Within DFT-r2SCAN, a 2D sheet of ZrSnS2Se2 (in-plane ε_xx = ε_yy = -1%) (remark: doubtful: the gap is so narrow that the bands may be crossed or inverted) is found to have a calculated minimum direct band gap of 0.820 eV.

LaIrFeB2 (space group No. 119) was studied in DFT-r2SCAN, where its average DOS within approximately ±0.2 eV of the Fermi level equals 0.372 states/eV per atom.

Eu3Mg4Y (space group No. 123) was studied in SevenNet-l3i5 (machine-learned potential), where its Voigt–Reuss–Hill shear modulus equals 9.51 GPa, its Young's modulus (Voigt–Reuss–Hill average) equals 25.61 GPa, its single-crystal elastic constant C11 equals 32.60 GPa, its single-crystal elastic constant C12 equals 26.30 GPa, its single-crystal elastic constant C13 equals 25.15 GPa and its single-crystal elastic constant C33 equals 31.95 GPa.

L12 Ag3In was studied in vdW-DF2, where its volume equals 21.7 Å3/atom. Experiment gives it a volume of 17.79 Å³/atom (diffraction).

Within DFT-HSE06, CsInSnF6 (space group P312) is found to have a calculated minimum direct band gap of 4.954 eV.

Bi6O8Se (space group No. 148) was studied in WC, where its calculated band-gap energy equals 1.86 eV.

Co3CuNi4 (space group No. 8) ((001) biaxial strain, ε = -3%) was studied in DFT-r2SCAN, where its lattice constant a equals 15.74 Å, its cell parameter along the b axis equals 2.375 Å, its c-axis length equals 4.449 Å, its calculated density equals 9.559 g/cc, its average nearest-neighbor distance ⟨d_NN⟩ equals 2.374 Å and its shortest Co–X distance (X in the first shell) equals 2.371 Å.

Within DFT-PBEsol, CsTiSe2 (space group C2/c) (-1% biaxial strain in the (100) plane) is found to have a magnetization M of 0.25 μB per atom.